Crystal & Symmetry & System & Theory & Remark & Result & expt. \\
\hline
InGaB$_3$As$_5$ & Cm & - & DFT-r2SCAN & - & mean atomic volume 17.8 Å³ per atom & - \\
B20 cobalt monosilicide & P2$_1$3 & - & GFN1-xTB (tight binding) & without LO-TO splitting & highest optical phonon frequency at Γ 412 cm-1 & highest zone-centre phonon 423.4 cm⁻¹ (B20 cubic, single crystal, 40 K, inelastic neutron scattering) \\
CsTlSnCl$_5$Br & Imm2 & - & r²SCAN+SOC & - & harmonic average of the effective mass of holes over crystal directions 1.502 m_0 & - \\
ScIrGa$_2$ & Cmcm & at 3 gigapascals & DFT-PBEsol & - & mean atomic volume 16.1 Å³ per atom & - \\
Zn$_2$Sn$_2$Sb$_3$P & C2 & - & optB88-vdW & doubtful: it includes the strain energy of another functional's geometry & formation energy per atom -0.07 eV atom⁻¹ & - \\
MgGeSb2O8 & C2/m & - & DFT-r2SCAN & - & mean atomic volume 12.4 Å³ per atom & - \\
perovskite rubidium calcium hydride & - & - & DFT-r2SCAN & without LO-TO splitting & highest optical phonon frequency at Γ 1125 cm-1 & - \\
Ga$_2$AlAsSb$_2$ & P3m1 & - & DFT-PBEsol & - & VRH shear modulus G 31.59 GPa; Young's modulus (Voigt–Reuss–Hill average) 79.78 GPa; elastic modulus C$_{11}$ 101.5 GPa; elastic modulus C$_{12}$ 35.20 GPa; elastic modulus C$_{13}$ 29.52 GPa; elastic modulus C$_{33}$ 112.8 GPa & - \\
BeMgSnSiP$_4$ & I$\bar{4}$ & - & PET-MAD-S 1.6 (machine-learned potential) & - & incompressibility 72 GPa & - \\
Hf$_2$Ta$_3$NbC$_4$ & C2 & - & PET-OMAD-S (machine-learned potential) & - & incompressibility 214 GPa & - \\
HfZr$_2$ & P6/mmm & -1.5% biaxial strain in (0001), no Poisson relaxation & TM & - & electronic DOS in a window of about ±0.2 eV centered on the Fermi energy 0.715 states/eV per atom; average Fermi velocity 3.927 10⁵ m/s; energy relative to the unstrained structure 8.859 meV/atom; average in-plane normal stress (+ tensile, − compressive) -4.270 GPa & - \\
langasite-type Ca$_3$Ga$_3$Si$_2$TaO$_{14}$ & - & - & r²SCAN+D3(BJ) & - & formation energy per atom -2.94 eV atom⁻¹ & - \\
TiSi$_6$C$_7$ & R3m & - & DFT-PBEsol & - & harmonic average of the effective mass of holes over crystal directions 0.818 m_0; VRH shear modulus G 84.53 GPa; Young's modulus (Voigt–Reuss–Hill average) 223.9 GPa; elastic modulus C$_{11}$ 448.3 GPa; elastic modulus C$_{12}$ 113.8 GPa & - \\
w-boron nitride & - & - & G0W0+BSE & - & exciton binding energy (lowest direct state) 0.585 eV; E$_X$ (lowest bright state) 9.545 eV; index of refraction at 589 nm (excitons included) 2.187 & BN (cubic, F-43m): refractive index 2.12; BN (hBN, P63/mmc): exciton binding energy 149 meV, or 0.149 eV (single crystal, optical absorption and cathodoluminescence) \\
Zr$_2$TaCN & C2 & - & DFT (LDA) & - & formation energy per atom -1.18 eV atom⁻¹ & - \\
Sr2PtAl & R3m & - & OFR2 & - & electronic DOS in a window of about ±0.2 eV centered on the Fermi energy 0.830 states/eV per atom; average Fermi velocity 4.157 10⁵ m/s & - \\
tungsten dinitride & P$\bar{6}$m2 & biaxially strained by +2.4% in the (10$\bar{1}$0) plane & DFT-r2SCAN & without LO-TO splitting & highest optical phonon frequency at Γ 958 cm-1 & - \\
ZrPd$_2$Sn & Fm$\bar{3}$m & - & DFT (LDA) & without LO-TO splitting & highest optical phonon frequency at Γ 166 cm-1 & - \\
LuAl$_2$Si$_2$ & P$\bar{3}$m1 & - & mBEEF & - & mean atomic volume 19.1 Å³ per atom & - \\
Sr2AgIn3 & Cm & - & TPSS & - & electronic DOS in a window of about ±0.2 eV centered on the Fermi energy 0.512 states/eV per atom & - \\
Zn$_2$SnSiO$_6$ & R3 & - & DD-r²SCANH+SOC & - & calculated band-gap energy 5.57 eV & - \\
NbWCN & Amm2 & - & PBEsol+DMFT & - & maximum long-time d-shell magnetic moment in the paramagnetic phase 0.067 μB; largest unscreened (instantaneous) d-shell local moment 1.634 μB; m*/m$_{band}$ 1.038 & - \\
TlPF$_4$ & C2 & - & AFQMC & - & cohesive energy 3.749 eV atom⁻¹ & - \\
MgSnAs$_2$ & Pna2$_1$ & keeping the MgGeAs$_2$ lattice & DFT-PBEsol & - & frequency of the lowest Γ-point optical mode (negative values denote imaginary frequencies) 14.91 cm-1 & - \\